Computed values

crystal; space group; functional; V/N [A^3/atom]; experimental value
LiClO4; Cmcm; r2SCAN+rVV10; 11; LiClO4 (Pnma): volume = 12.05 Å³/atom (diffraction)
CdZnTeSe; R3m; r2SCAN+rVV10; 28; -
LiLuTe2; P3m1, #156; r2SCAN; 30; -
Ba7In3O2; Cmmm; r2SCAN; 34; -
ZrPt6Ga; P4/mmm; r2SCAN; 16; -
In2Te5; C2/c; HSE06+D3; 32; volume = 35.19 Å³/atom (diffraction)
PrCoGe3; I4mm, #107; r2SCAN; 18; -
Th3OsTe2; C2/m; HSE06; 31; -
terbium monosulfide; Pm-3m, #221; r2SCAN; 20; TbS (Fm-3m): volume = 20.98 Å³/atom (diffraction)
YNiC2; Amm2, #38; PBEsol; 12; -
Ti4V3; P21/m; r2SCAN; 16; -
Sr2AuGe3; Fmmm, #69; r2SCAN; 25; -
CdI2-type zirconium ditelluride; -; rev-vdW-DF2; 30; -
Zr3TaN2; P4/nmm, #129; r2SCAN; 15; -
ScMo; P4/nmm, #129; r2SCAN; 20; -
ZrNbB2; Amm2, #38; r2SCAN; 12; -